Within r²SCAN, Na3Sr3GaAs4 (P63mc) is found to have a magnetic moment per atom of 0.00 μB per atom. Within r²SCAN+rVV10, K2Ga2O(BO3)2 (P321, trigonal) is found to have a magnetic moment per atom of 0.00 μB per atom. NiP8 (C2/m) was studied in r²SCAN+rVV10, where its magnetic moment per atom equals 0.00 μB per atom. Within r²SCAN+rVV10, CsSn(OH)3 (R3, rhombohedral) is found to have a magnetic moment per atom of 0.00 μB per atom. RbSeO2F (Cm) was studied in r²SCAN, where its magnetic moment per atom equals 0.00 μB per atom. BaCuScTe3 (Cmcm) was studied in r²SCAN, where its magnetic moment per atom equals 0.00 μB per atom. Ca7GeN6 (Pbcn, orthorhombic) was studied in r²SCAN, where its magnetic moment per atom equals 0.00 μB per atom. Within r²SCAN, KNbMoN4 (I-4, tetragonal) is found to have a magnetic moment per atom of 0.00 μB per atom. Rh2TaSn (I4/mmm, tetragonal) was studied in GGA-PBEsol, where its magnetic moment per atom equals 0.00 μB per atom. Rh3InSnSb (P-6, hexagonal) was studied in r²SCAN, where its magnetic moment per atom equals 0.00 μB per atom. CaSiB (P-6m2) was studied in r²SCAN, where its magnetic moment per atom equals 0.00 μB per atom. Rb2NaBiCl6 (Fm-3m) was studied in r²SCAN+rVV10, where its magnetic moment per atom equals 0.00 μB per atom. HfZrSiBr2 (P3m1) was studied in r²SCAN+rVV10, where its magnetic moment per atom equals 0.00 μB per atom. C40 titanium disilicide (P6_222, hexagonal) was studied in r²SCAN, where its magnetic moment per atom equals 0.00 μB per atom. Within r²SCAN, YC4 (Cmcm, orthorhombic) is found to have a magnetic moment per atom of 0.00 μB per atom. Within r²SCAN, Cu3NiS8 (R-3, rhombohedral) is found to have a magnetic moment per atom of 0.10 μB per atom. potassium tetrabromozincate (P2_1/m, monoclinic) was studied in r²SCAN+rVV10, where its magnetic moment per atom equals 0.00 μB per atom. Experimentally, GdF3 (Pnma) has a saturation moment per atom of 1.75 μB (powder, 2 K, VSM magnetometry). Within r²SCAN, gadolinium fluoride (Pmmn, orthorhombic) (remark: the magnetic order is undecided) is found to have a magnetic moment per atom of 1.75 μB per atom. YCdSn (I4/mmm, tetragonal) was studied in r²SCAN, where its magnetic moment per atom equals 0.00 μB per atom. LiBa2NF2 (Immm, orthorhombic) was studied in r²SCAN, where its magnetic moment per atom equals 0.00 μB per atom. Within GGA-PBEsol, LiSn (Pm-3m, cubic) is found to have a magnetic moment per atom of 0.00 μB per atom. La2CCl (R-3m) was studied in r²SCAN, where its magnetic moment per atom equals 0.00 μB per atom. Nb6CdSb (Pm-3, cubic) was studied in r²SCAN, where its magnetic moment per atom equals 0.00 μB per atom. Within r²SCAN+rVV10, Ca2PdTe (R-3m, rhombohedral) is found to have a magnetic moment per atom of 0.00 μB per atom. Ca2As (I4/mmm, tetragonal) was studied in r²SCAN, where its magnetic moment per atom equals 0.00 μB per atom. Within r²SCAN, CoRhAl2 (Fm-3m, cubic) is found to have a magnetic moment per atom of 0.00 μB per atom. Within HSE, germanium dioxide (P-31m, trigonal) is found to have a magnetic moment per atom of 0.00 μB per atom. Ba2Pt2Si (Immm, orthorhombic) was studied in r²SCAN, where its magnetic moment per atom equals 0.00 μB per atom. Within r²SCAN+rVV10, Ca2ZnTe (Fm-3m, cubic) is found to have a magnetic moment per atom of 0.09 μB per atom. gallium selenide (C2/m, monoclinic) was studied in r²SCAN+rVV10, where its magnetic moment per atom equals 0.00 μB per atom. CuCo3O4 (C2/m) was studied in r²SCAN+U, where its magnetic moment per atom equals 0.25 μB per atom. Within HSE, trigonal lithium hexafluorozirconate is found to have a magnetic moment per atom of 0.00 μB per atom.